How well do first-principles methods describe C16H20CuN4O6 (P-1)?

Volume
- calculated, r²SCAN+rVV10: 8.89 Å³/atom
- measured: 9.56 Å³/atom (293 K, diffraction)